DFT results

Formula & Space group & Method & Atomic volume [Å3/atom] & experiment \\
\hline
ZrTiGe2 & Amm2 & DFT (PBE) & 17.9 & - \\
α-Zr & P63/mmc & PET-OMAD-S (machine-learned potential) & 22.5 & volume = 23.28 Å³/atom (diffraction) \\
ordered Sc$_{0.75}$In$_{0.25}$N & No. 221 & PET-MAD-S 1.6 (machine-learned potential) & 11.7 & - \\
Ni$_{2}$V$_{2}$ScN$_{5}$ & No. 65 & DFT (PBEsol) & 13.7 & - \\
W$_{3}$TaTi$_{2}$ & No. 156 & PET-OMAD-S (machine-learned potential) & 16.0 & - \\
cubic perovskite RuBaO$_{3}$ & - & SevenNet-0 (machine-learned potential) & 13.5 & RuBaO3 (R-3m): volume = 13.78 Å³/atom (diffraction) \\
ordered YScAl$_{0.5}$In$_{0.5}$N$_{3}$ & No. 8 & r2SCAN meta-GGA & 12.3 & - \\
delafossite CoPdO$_{2}$ & - & SevenNet-0 (machine-learned potential) & 11.9 & - \\